formula  symmetry  theory  remark  atomic volume [Å3/atom]  expt.
Cu2CdGeS2Te2  P1  PBEsol  -  23.3  -
Rb4O8I3Cl  Imm2  r2SCAN  -  21.4  -
LaPdCd  P-62m  PBEsol  -  23.0  -
WNbCr2C3  Cm  HSE06  doubtful  10.8  -
ordered Sc0.75Ga0.25N  C2/c  r2SCAN  -  11.0  -
GaPbIO6  P312  MACE-MPA-0 (machine-learned potential)  -  14.6  -
Na3LiBe4Sb4  I4mm  PBEsol  -  20.6  -
LaSb2O4Cl  P4/mmm  SevenNet-0+D3(BJ) (machine-learned potential)  -  16.4  -
BaMg2Bi2  Fmmm  r2SCAN  -  32.5  BaMg2Bi2 (P-3m1): volume 33.63 Å³/atom (diffraction)
LaAu2GaSn  P4/nmm  r2SCAN  -  22.5  -
HfTi3Rh4Si4  Pm  PET-OMat-S (machine-learned potential)  -  14.9  -
As4Se3SBr4  Cm  HSE06+D3  -  27.6  -
Ta2SbO7F  Cmmm  LDA  -  11.9  -
Sr2CN2F2  P-3m1  PBEsol  -  16.5  -
Ba2CuO4  Fmmm  PBEsol  -  14.5  -
CsHgBrCl2  P2_1/m  HSE06  doubtful: it relaxed to a cell whose proportions differ from the given one's by over 8%  42.6  -
Rh7Pt2  P-31m  r2SCAN  -  14.1  -
NaCl-type HoSb  -  PET-OMat-S (machine-learned potential)  -  29.5  volume 28.79 Å³/atom (diffraction)
ScRhAs  P-62m  r2SCAN  -  16.3  -
Ag3Cu7  P4/mmm  MACE-MPA-0 (machine-learned potential)  -  13.9  -
V2NiRu7Si6  Fmm2  PET-OMat-S (machine-learned potential)  -  12.7  -
Ta2Ti3NbMo10  Amm2  MACE-MPA-0 (machine-learned potential)  -  16.2  -
Ni3RhAl8  Pm-3m  MACE-MPA-0 (machine-learned potential)  -  15.7  -
InAl3As3Bi  Cm  r2SCAN  -  26.4  -